Compound	Space group	System	experiment	Functional	Remark	Result
wurtzite ZnS	P6$_3$mc	-	volume = 19.81 Å³/atom (diffraction)	PET-OMat-S+D3(BJ) (machine-learned potential)	-	cell volume per atom 19.5 A^3/atom
CsCl-type PdCa	-	-	-	DFT-r2SCAN	-	formation enthalpy -0.66 eV per atom
Cd3SnSe4	P4/mmm	-	-	DFT-PBE	-	electronic density of states near the Fermi level (within about 0.2 eV) 0.153 states/eV per atom
rocksalt HfC	Fm$\bar{3}$m	under 8 GPa	-	DFT-r2SCAN	-	cell volume per atom 12.1 A^3/atom
cubic Pb	Fm$\bar{3}$m	under 1 GPa	Pb (Fm-3m) at ambient pressure: volume = 30.33 Å³/atom (diffraction)	DFT-PBEsol	-	cell volume per atom 29.5 A^3/atom
rhombohedral potassium lanthanum oxide (KLaO$_2$)	R$\bar{3}$m	-	-	DFT-PBEsol	-	elastic constant C$_{33}$ 94.84 GPa; elastic constant C$_{44}$ 25.04 GPa; Voigt-Reuss-Hill Poisson ratio ν$_{VRH}$ 0.273; polycrystalline longitudinal sound velocity 5.055 km s⁻¹; polycrystalline transverse sound velocity 2.825 km s⁻¹; θ$_D$ from the mean sound velocity 355.9 K
tetragonal Ti-Nb-Ru compound TiNbRu$_2$	P4/mmm	-	-	DFT-PBEsol	-	min. optical phonon freq. at Γ (imag. as negative) 143.2 cm-1
fcc Au	-	(110) in-plane biaxial strain of +3%	-	BLYP	doubtful	ΔE vs. the undeformed cell 11.30 meV/atom
tetragonal ordered Sn$_{0.5}$Ge$_{0.5}$Se$_2$	I$\bar{4}$	-	-	DFT-HSE06	-	calculated E$_g$ 2.04 eV
orthorhombic Ti-Mo compound TiMo$_3$	Cmmm	-	-	PET-MAD-S 1.6 (machine-learned potential)	-	min. optical phonon freq. at Γ (imag. as negative) 109.4 cm-1
MoP	P-6m2	at 16 GPa	-	DFT-PBEsol	-	ρ$_{ab}$ (phonon-limited, 300 K) 9.355 μΩ cm; c-axis electron-phonon resistivity at room temperature 6.819 μΩ cm; electron-phonon interaction constant lambda 0.254; electron MFP at room temperature 13.35 nm
L10 PdPt	P4/mmm	-	-	DFT-PBEsol	-	electronic density of states near the Fermi level (within about 0.4 eV) 1.518 states/eV per atom; largest normal-mode wavenumber at the simulation cell's Brillouin-zone center 220.1 cm-1